Simulation summary

When TlNi2GeO3(AsO4) (No. 159) is calculated with r²SCAN+U+rVV10, the magnetic moment per atom is 0.00 μ_B/atom.
When SrAg2V4O12 (No. 125) is calculated with DFT-r2SCAN, the density is 4.20 g/cm³, the energy above the convex hull of competing phases is -18 meV per atom and the atomisation energy per atom is 5.51 eV per atom.
In the lab, RuAs2 (Pnnm) shows a band gap of 0.69 eV (powder, temperature-dependent resistivity). We ran DFT-HSE06 on marcasite-type RuAs2 (Pnnm) and found that its theoretical lowest direct bandgap is 1.57 eV and its theoretical energy gap including spin-orbit interaction is 0.97 eV.
We ran DFT-r2SCAN on a (110)-oriented AlAs surface (No. 136) and found that its surface energy σ is 0.78 J m⁻².